DFT results

[HSE06] Ga2 S2 Te1 (#109), -0.5% uniaxial strain along [100]: calculated direct gap Eg,dir = 3.173 eV
[r²SCAN+D3(BJ)] C12H12N2Te2 (P-1), at 8 GPa: calculated direct gap Eg,dir = 1.213 eV
[WC] SrSnTi2O6 (R3), at 4 GPa: calculated direct gap Eg,dir = 2.054 eV
[PBEsol] HfZr2TiO8 (C222), +3% biaxial strain in the (010) plane: calculated direct gap Eg,dir = 2.670 eV
[PBEsol0] ordered In0.2Ga0.8P0.6Sb0.4 (#44), -0.8% uniaxial strain along [001]: calculated direct gap Eg,dir = 1.341 eV
[evGW0@r²SCAN] Cs2AgBiCl6 double perovskite (#225): calculated direct gap Eg,dir = 4.588 eV
[HSE06+D3] ordered SbGaS0.5Se2.5 (#8), -0.75% uniaxial strain along [001]: calculated direct gap Eg,dir = 1.090 eV, energy relative to the unstrained structure = 0.317 meV/atom, axial stress under uniaxial loading (tensile positive) = -0.467 GPa
[LDA] Ag1 Cs3 Ge4 (#59): calculated direct gap Eg,dir = 1.205 eV
[HSE06] Pb3Ge5Se2Te6 (Cm), -0.5% uniaxial strain along [100]: calculated direct gap Eg,dir = 0.783 eV
[HSE06] O5 Ta1 V1 (#26), +1.5% biaxial strain in the (001) plane: calculated direct gap Eg,dir = 3.084 eV
[HSE06] CaCdOS (P63mc): calculated direct gap Eg,dir = 2.836 eV
[DSH] Br4 C4 S3 (#2), -0.75% biaxial strain in the (010) plane: calculated direct gap Eg,dir = 4.018 eV
[PBE0] O4 Sn2 Ti1 (#135), +3% biaxial strain in the (001) plane: calculated direct gap Eg,dir = 2.895 eV; vs observed: unstrained O4 Sn2 Ti1 (P42/mbc): band gap = 1.5 eV (powder, surface photovoltage spectroscopy)
[rVV10] Cl1 H2 I1 Si1 (#33): calculated direct gap Eg,dir = 3.615 eV
[PBEsol] PbZn5S6 (P3m1): calculated direct gap Eg,dir = 1.052 eV
[MS1] ordered PbS0.25Se0.5Te0.25 (#22), -1.5% biaxial strain in the (110) plane (remark: doubtful: the gap is so narrow that the bands may be crossed or inverted): calculated direct gap Eg,dir = 0.233 eV